Formula, Space group, System, observed, Method, Remark, Result
Bi2TaNbO8, Pm, -3% uniaxial strain along [100], -, PET-OMAD-S (machine-learned potential), -, cell volume per atom 14 Å3/atom
Ba2FeNbO6, P4/mmm, +3% biaxial strain in the (001) plane, -, DFT (PBE), -, lattice parameter along the a axis 4.161 angstrom; cell length c 8.214 angstrom; mass density 6.065 g/cc; mean nearest-neighbor separation 2.188 angstrom; shortest Nb nearest-neighbour distance 1.950 angstrom; longest Nb bond length in the first coordination shell 2.080 angstrom
rhombohedral AlBiO3, No. 161, -, -, DFT (PBE), -, effective mass of electrons 0.40 mₑ
Pb2YNbO6, No. 225, -, -, SevenNet-l3i5 (machine-learned potential), -, lowest zone-centre optic mode frequency (negative when imaginary) -193.3 cm^-1
In2Ga2SeSTe2, -, nanosheet, -, HSE06+D3(BJ), -, calculated Eg^dir 2.328 eV
Hf3W3Ga2, No. 155, +1.5% biaxial strain in the (0001) plane, -, DFT (PBE), -, (0001) out-of-plane strain -1.627 %
NaBiO2, P4mm, -, -, DFT (PBE), -, lattice parameter along the a axis 4.152 angstrom; mass density 6.483 g/cc; mean nearest-neighbor separation 2.251 angstrom; shortest Bi nearest-neighbor distance 2.241 angstrom
titanium diselenide, No. 164, on the lattice of SnSe2, "unstrained TiSe2 (P-3m1): C33 = 39 GPa, C44 = 14.3 GPa", PBE+D3(BJ), -, elastic stiffness coefficient c33 7.72 GPa; elastic stiffness coefficient c44 7.63 GPa; Poisson's ratio (Voigt–Reuss–Hill average) -0.015
Cu2PbO2, C2/c, "-2.25% biaxial strain in the (010) plane, other dimensions held", -, SCAN, doubtful, orientationally averaged effective hole mass (harmonic average) 1.550 mₑ
ordered Cd0.8Zn0.2Se, No. 119, -0.8% uniaxial strain along [001], -, r2SCAN meta-GGA, -, lattice parameter along the a axis 4.271 angstrom; cell length c 30.20 angstrom; mass density 5.485 g/cc; mean nearest-neighbor separation 2.601 angstrom; shortest Zn nearest-neighbour distance 2.493 angstrom; longest Zn bond length in the first coordination shell 2.493 angstrom
TiWC2, No. 166, -, -, DFT-LDA, without LO-TO splitting, highest phonon wavenumber at q = 0 (without LO–TO splitting) 734 cm^-1
indium monosulfide, -, nanosheet, -, HSE06 hybrid DFT, -, conduction band minimum below the vacuum level 4.3 eV
LuSi2NbO8, No. 119, -1.5% biaxial strain in the (001) plane, -, DFT (PBEsol), -, cell volume per atom 11 Å3/atom
fluorite-type CoSi2, Fm-3m, "+2% biaxial strain in the (001) plane, other dimensions held", -, DFT-LDA, -, lowest zone-centre optic mode frequency (negative when imaginary) 311.7 cm^-1
Hf2Pb3C3Sn2, No. 160, at 2 GPa, -, DFT-LDA, -, cell volume per atom 20 Å3/atom
HfSeTe, -, "sheet, on the lattice of VSeTe", -, MS2, doubtful, work function Φ 5.0 eV
W3GeSi5, No. 42, "-3% uniaxial strain along [001], other dimensions held", -, r2SCAN meta-GGA, -, uniaxial stress (tension positive) -19.01 GPa
Au4Ag5Sb3, No. 156, -, -, PET-OMat-S (machine-learned potential), -, cell volume per atom 20 Å3/atom
MoReS2Te2, Imm2, +1.5% biaxial strain in the (001) plane, -, DFT (PBE), -, longest S bond length in the first coordination shell 2.358 angstrom; (001) out-of-plane strain -1.879 %
BiAsSeTe2, R3m, -, -, PBE+D3(BJ), -, isotropic shear modulus μ (Hill approximation) 27.44 GPa; Young's modulus E in the Hill approximation 67.60 GPa; elastic stiffness coefficient c11 92.14 GPa; elastic stiffness coefficient c12 20.54 GPa; elastic stiffness coefficient c13 28.33 GPa; elastic stiffness coefficient c33 50.59 GPa
CdCo2O3, No. 12, -1% biaxial strain in the (001) plane, -, DFT (PBE), -, magnetic moment per atom 0.0 μB per atom
ordered AlSe0.75S0.25, No. 156, -, -, DFT-LDA, -, effective mass of electrons 0.48 mₑ
Co2Ni2Cu, No. 160, -, -, EAM (force field), without LO-TO splitting, highest phonon wavenumber at q = 0 (without LO–TO splitting) 302 cm^-1
NbWO4, No. 65, -2.4% biaxial strain in the (100) plane, -, DFT-LDA, -, DOS within ~0.2 eV of EF 0.443 states/eV per atom; energy difference ΔE with respect to the unstrained lattice 31.33 meV atom⁻¹; average in-plane stress (σxx + σyy)/2 (tensile > 0) -19.41 GPa